Calculated properties

According to DFT (PBEsol), ScAl₂ (space group Fd3̄m, cubic) (in the ErAl₂ lattice) has a Hill-averaged shear modulus GH of 52.38 GPa, a polycrystalline Young's modulus (Hill) of 121.3 GPa, a C11 of 137.8 GPa, a C12 of 19.91 GPa, a C44 of 48.40 GPa and a ν_VRH of 0.158. At the HSE06@PBE level, InAl2N3 (space group Immm) (on the lattice of GaAl2N3) shows a calculated Eg of 4.44 eV. At the PET-OMat-S (machine-learned potential) level, CdPbSe₂ (space group P3m1, trigonal) (in the CdHgSe₂ lattice) (remark: without LO-TO splitting) shows a highest Γ-point phonon frequency of 197 cm-1. At the DFT (PBEsol) level, MnZrO₃ (space group R3̄, rhombohedral) shows an average volume per atom of 12.0 Å³ per atom. At the DFT (PBEsol) level, Sc₂TaNbO₈ (space group C2, monoclinic) shows a relative energy taking the P2 atomic ordering with 75% unlike-species pairs as zero of 39.94 meV per atom. According to DFT (PBEsol), YAuOS (space group P3m1) has a ρ of 6.236 g cm⁻³, an average distance from each atom to its closest neighbor of 2.170 Å, an a-axis length of 4.779 Å, a c lattice constant of 4.496 Å and an average nearest-neighbor distance at the 2-coordinate Au site of 2.248 Å. At the DFT (PBE) level, TiMoSe2Te2 (space group Pm) (remark: doubtful: it includes the strain energy of another functional's geometry) shows an E_form of -0.54 eV per atom. According to DFT (PBE), ZrSi₂C₂Sn (space group Imm2, orthorhombic) (in the GeSi₂C₂Sn lattice) has a DOS within ~0.2 eV of EF of 0.571 states/eV per atom. According to DFT (PBE), ScGa₂BP₄ (space group Pm, monoclinic) has a ρ of 3.384 g cm⁻³, an average distance from each atom to its closest neighbor of 2.210 Å, an a-axis length of 6.344 Å, a b-axis length of 3.709 Å, a c lattice constant of 6.654 Å and an angle between the a and c axes of the conventional cell of 90.08 deg. At the DFT (PBEsol) level, NaH₆SO₆F (space group R3, rhombohedral) shows an E_form of -1.24 eV per atom. According to DFT (PBE), InB3P4 (space group P-43m) (+0.8% uniaxial strain along [111]) has an average volume per atom of 15.1 Å³ per atom. At the MACE-MPA-0 (machine-learned potential) level, HfZrSi2O8 (space group Pmmm) shows an average volume per atom of 10.7 Å³ per atom. At the DFT (PBEsol) level, Fe₂InO₄ (space group R3̄m, rhombohedral) (FM spin arrangement) shows an average volume per atom of 11.8 Å³ per atom. At the PET-OMat-S (machine-learned potential) level, HgZnSnS4 (space group I-4) shows a bulk modulus of 30 GPa. At the MACE-MPA-0 (machine-learned potential) level, hafnium germanate (HfGeO₄) (space group P2₁/c, monoclinic) shows a Hill-averaged shear modulus GH of 98.10 GPa, a polycrystalline Young's modulus (Hill) of 250.2 GPa, a ν_VRH of 0.275, a longitudinal wave speed cL in a polycrystal of 6.349 km s⁻¹, a transverse sound velocity vt of the polycrystalline aggregate of 3.538 km s⁻¹ and a Debye characteristic temperature from elastic data of 525.3 K. According to revTPSS, LaH₂F (space group P4/mmm, tetragonal) has a calculated Eg (direct) of 2.775 eV. At the DFT (PBE) level, K₂PbSiTe₄ (space group C2/m, monoclinic) ((001) biaxial strain, ε = +1.5%) shows a largest Te–ligand distance in the first coordination shell of 2.861 Å and a perpendicular strain ε⊥ along the (001) normal of -1.051 %. According to PBE0@PBE, MoSeTe (space group R3m) (+1.5% shear strain between [1-100] and [0001]) has a calculated Eg of 1.57 eV. At the DFT (PBEsol) level, Rb₂TaNbO₆ (space group P4/mmm, tetragonal) (remark: doubtful) shows a harmonic mean of the directional hole effective masses of 1.415 m0. According to DFT-LDA, theta-CuGa₂ (space group P4/mmm, tetragonal) ((001) biaxial strain, ε = +4.5%) has an average volume per atom of 15.6 Å³ per atom. When unstrained CuGa2 (P4/mmm) is measured, the volume is 15.59 Å³/atom (diffraction). According to DFT (PBEsol), beta-pyrochlore CsOs₂O₆ ((001) biaxial strain, ε = -1.5%) has an average volume per atom of 14.1 Å³ per atom. At the HSE06 hybrid DFT level, In₇AlN₈ (space group Cm, monoclinic) shows a calculated Eg of 1.11 eV. At the DFT (PBE) level, CaZn₆O₇ (space group Imm2, orthorhombic) shows a calculated Eg (direct) of 1.003 eV. According to r2SCAN meta-GGA, HfZrVN₃ (space group P3m1, trigonal) ((0001) biaxial strain, ε = -2.4%) (remark: doubtful) has an average volume per atom of 10.5 Å³ per atom. According to PBE+D3(BJ), InGa₇Se₈ (space group P3m1, trigonal) ((0001) biaxial strain, ε = -1.5%) has a calculated Eg of 0.95 eV. According to MACE-MPA-0 (machine-learned potential), L12 La₃In (biaxially strained by +2% in the (110) plane, cell otherwise fixed) has a min. optical phonon freq. at Γ (imag. as negative) of 37.80 cm-1. According to DFT (PBE), rocksalt chromium mononitride (remark: not the ground state) has an a-axis length of 4.150 Å, a ρ of 6.133 g cm⁻³ and an average distance from each atom to its closest neighbor of 2.075 Å. In experiments on it, a = 4.15 Å (B1-NaCl, bulk) and the density is 6.1 g/cm³ (NaCl type, X-ray density, X-ray powder diffraction). According to DFT (PBEsol), BaSi2 (space group P6/mmm) (at 1.5 GPa) has a DOS within ~0.2 eV of EF of 0.556 states/eV per atom. According to PBEsol+D3(BJ), RbCaInP₂ (space group P4̄m2, tetragonal) ((001) biaxial strain, ε = +2.4%) has a strain energy of 7.315 meV per atom and a mean in-plane stress σ∥ (positive = tensile) of 1.570 GPa. According to LAK, In₅AlAs₄P₂ (space group Pmm2, orthorhombic) has a calculated Eg of 1.14 eV. At the r2SCAN meta-GGA level, Cd₃ZnSe₄ (space group P2₁, monoclinic) (uniaxially strained by +0.5% along [001]) shows a largest Se–ligand distance in the first coordination shell of 2.679 Å and an average lateral strain of -0.179 %. At the PET-OMat-S (machine-learned potential) level, ThMg₂ (space group Fd3̄m, cubic) shows a C11 of 86.43 GPa, a C12 of 28.24 GPa and a C44 of -15.01 GPa.